Simulation summary

When InAl₂PAs₂ in I4̄m2 is calculated with DFT-LDA (remark: doubtful: it includes the strain energy of another functional's geometry), the enthalpy of formation is -0.42 eV atom⁻¹.

When AuCu₂In in P3̄m1 is calculated with PET-OMAD-S (machine-learned potential), the enthalpy of formation is 0.12 eV atom⁻¹.

We ran GGA-PBEsol on FeSi-type RuSi and found that its enthalpy of formation is -0.70 eV atom⁻¹. In the lab, RuSi (phase not stated) shows a formation enthalpy of -84.5 kJ/mol (298 K).

We ran GGA-PBE on HgMgBi in P4/nmm (remark: doubtful: it includes the strain energy of another functional's geometry) and found that its enthalpy of formation is -0.08 eV atom⁻¹.

We ran PET-MAD-S 1.6 (machine-learned potential) on HfMoSi in P3m1 and found that its enthalpy of formation is -0.09 eV atom⁻¹.

When NbWSi₄ in P4/mmm is calculated with GGA-PBE, the enthalpy of formation is -0.41 eV atom⁻¹.

We ran MACE-MPA-0 (machine-learned potential) on D022 TiAl₃ and found that its enthalpy of formation is -0.41 eV atom⁻¹. As measured, TiAl3 (I4/mmm) has a formation enthalpy of -148 kJ/mol (at 298 K, by direct reaction calorimetry).

When ZrMoGe₂ in R3̄m is calculated with GGA-PBE, the enthalpy of formation is -0.16 eV atom⁻¹.